Computed values

Task: estimate the r2SCAN meta-GGA result for cadmium incorporated on the gallium sublattice (CdGa) in As4Ga2MgSn (I-42m) (1 of 10 replaced).
Answer: cell length a 5.870 angstrom, c lattice constant 11.76 angstrom, mean dopant–neighbour distance over the 4 closest atoms 2.635 angstrom and change in cell volume per atom 0.969 %

Q: What does HSE06 hybrid DFT give for Ca3O17STe3Zr3 (P1)?
A: The cell length a is 7.190 angstrom, the b is 7.470 angstrom and the c lattice constant is 7.651 angstrom.

Task: estimate the r2SCAN meta-GGA result for O substituting for N (next to 3 In and 3 Sc) in ScInN2 (C2/c) (1 in 16).
Answer: cell length a 11.24 angstrom, b 6.469 angstrom, c lattice constant 5.613 angstrom, mean dopant–neighbour distance over the 6 closest atoms 2.341 angstrom and change in cell volume per atom 0.183 %

Task: estimate the HSE06 hybrid DFT result for KAsSeO6 (P312).
Answer: cell length a 4.804 angstrom, c lattice constant 6.121 angstrom, theoretical density 3.922 g/cm3, mean nearest-neighbor separation 1.905 angstrom and shortest interatomic contact 1.796 angstrom

Task: estimate the r2SCAN meta-GGA result for wurtzite HgTe.
Answer: cell length a 4.644 angstrom, c lattice constant 7.629 angstrom, theoretical density 7.648 g/cm3, mean nearest-neighbor separation 2.848 angstrom and avg. distance from Hg to its 4 NNs 2.850 angstrom
Measurements on HgTe (cubic, F-43m) find a density of 8.09 g/cm³.

Q: What does r2SCAN meta-GGA give for AlIn2Ni5 (Cmmm)?
A: The cell length a is 6.780 angstrom, the b is 7.837 angstrom, the c lattice constant is 3.946 angstrom, the theoretical density is 8.714 g/cm3, the mean nearest-neighbor separation is 2.536 angstrom and the avg. distance from Al to its 12 NNs is 2.663 angstrom.

Task: estimate the r2SCAN meta-GGA result for sulfur incorporated on the oxygen sublattice (SO) in a sheet of Ge2O3 (1 of 18 replaced).
Answer: cell length a 4.909 angstrom, vertical height h between the lowest and highest atoms 4.260 angstrom, mean dopant–neighbour distance over the 3 closest atoms 2.350 angstrom and per-atom area change ΔA/A0 2.124 %

Task: estimate the r2SCAN meta-GGA result for cadmium incorporated on the zinc sublattice (CdZn) (next to 4 Se) in SSe3Zn4 (P-4m2) (1 of 16 replaced).
Answer: cell length a 3.979 angstrom, c lattice constant 11.24 angstrom, mean dopant–neighbour distance over the 4 closest atoms 2.602 angstrom and change in cell volume per atom 1.543 %

Q: What does r2SCAN meta-GGA give for AlSe2Y4 (P2_1/m)?
A: The cell length a is 4.007 angstrom, the b is 13.81 angstrom and the c lattice constant is 6.981 angstrom.

Task: estimate the r2SCAN meta-GGA result for AlGaSSe2 (Cc).
Answer: cell length a 6.608 angstrom, b 11.61 angstrom, c lattice constant 6.658 angstrom, theoretical density 3.935 g/cm3, mean nearest-neighbor separation 2.289 angstrom and conventional-cell β 108.7 deg

Q: What does DFT (PBEsol) give for CoLaOP (P4/nmm)?
A: The cell length a is 3.896 angstrom, the c lattice constant is 8.336 angstrom, the theoretical density is 6.424 g/cm3, the mean nearest-neighbor separation is 2.272 angstrom and the shortest interatomic contact is 2.216 angstrom.
In the lab, CoLaOP (P4/nmm) shows a = 3.968, c = 8.379 Å (powder).

Task: estimate the r2SCAN meta-GGA result for silicon incorporated on the nitrogen sublattice (SiN) (site 7 of 8) in AlGaN2 (P3m1) (with 4.17% silicon).
Answer: cell length a 3.171 angstrom, c lattice constant 20.70 angstrom, mean dopant–neighbour distance over the 4 closest atoms 2.242 angstrom and change in cell volume per atom 3.242 %

Task: estimate the r2SCAN meta-GGA result for AlAs8Ga7 (P3m1).
Answer: cell length a 3.996 angstrom and c lattice constant 26.35 angstrom

Task: estimate the r2SCAN meta-GGA result for selenium incorporated on the sulfur sublattice (SeS) (site 2 of 3) in Cd4MgS5 (I-4m2) (1 of 15 replaced).
Answer: cell length a 4.142 angstrom, c lattice constant 29.19 angstrom, mean dopant–neighbour distance over the 4 closest atoms 2.635 angstrom and change in cell volume per atom 0.872 %

Q: What does r2SCAN meta-GGA give for tungsten incorporated on the titanium sublattice (WTi) (next to 5 C and 1 N) in CNNbTi (C2/m) (1 of 12 replaced)?
A: The cell length a is 9.776 angstrom, the b is 4.368 angstrom, the c lattice constant is 8.761 angstrom, the mean dopant–neighbour distance over the 6 closest atoms is 2.192 angstrom and the change in cell volume per atom is 0.088 %.

Q: What does r2SCAN meta-GGA give for CaGa2Mg (P4/mmm)?
A: The cell length a is 3.457 angstrom and the c lattice constant is 7.029 angstrom.

Task: estimate the r2SCAN meta-GGA result for tantalum incorporated on the calcium sublattice (TaCa) in CaCu2O3 (Pmmn) (1 of 8 replaced).
Answer: cell length a 4.285 angstrom, b 9.732 angstrom, c lattice constant 3.500 angstrom, mean dopant–neighbour distance over the 6 closest atoms 2.015 angstrom and change in cell volume per atom 0.062 %

Q: What does r2SCAN meta-GGA give for silver incorporated on the magnesium sublattice (AgMg) in Mg4N12P6S (I-43m) (with 25% silver)?
A: The cell length a is 8.326 angstrom, the mean dopant–neighbour distance over the 3 closest atoms is 2.279 angstrom and the change in cell volume per atom is 1.474 %.

Q: What does DFT (PBEsol) give for chromium incorporated on the manganese sublattice (CrMn) (next to 2 Fe, 8 Mn and 2 Pt) in FeMn6Pt (P4/mmm) (1 of 24 replaced) (remark: doubtful: the cells may be in different spin or electronic states, so their differences needn't come from the stated change)?
A: The cell length a is 3.578 angstrom, the c lattice constant is 7.100 angstrom, the mean dopant–neighbour distance over the 12 closest atoms is 2.532 angstrom and the change in cell volume per atom is 0.389 %.

Task: estimate the r2SCAN meta-GGA result for Al2Au8Y (C2/m).
Answer: cell length a 14.05 angstrom, b 4.219 angstrom, c lattice constant 7.634 angstrom, theoretical density 14.22 g/cm3, mean nearest-neighbor separation 2.714 angstrom and conventional-cell β 117.5 deg

Task: estimate the r2SCAN meta-GGA result for chromium incorporated on the tantalum sublattice (CrTa) in cubic Laves phase Co2Ta (1 of 8 replaced).
Answer: cell length a 6.728 angstrom, mean dopant–neighbour distance over the 16 closest atoms 2.795 angstrom and change in cell volume per atom -1.165 %

Q: What does r2SCAN+D3(BJ) give for bismuth incorporated on the platinum sublattice (BiPt) in PtS6Zr2 (P-3m1) (1 of 4 replaced)?
A: The cell length a is 3.646 angstrom, the c lattice constant is 17.16 angstrom, the mean dopant–neighbour distance over the 6 closest atoms is 2.690 angstrom and the change in cell volume per atom is 3.210 %.

Task: estimate the r2SCAN meta-GGA result for antimony incorporated on the silicon sublattice (Sb(Si)) in C2SiV4 (Cmcm) (1 of 6 replaced).
Answer: cell length a 3.044 angstrom, b 9.833 angstrom, c lattice constant 10.37 angstrom, mean dopant–neighbour distance over the 6 closest atoms 2.589 angstrom and change in cell volume per atom 2.075 %

Q: What does r2SCAN meta-GGA give for Au2RhSc (P4/mmm)?
A: The cell length a is 3.956 angstrom and the c lattice constant is 4.228 angstrom.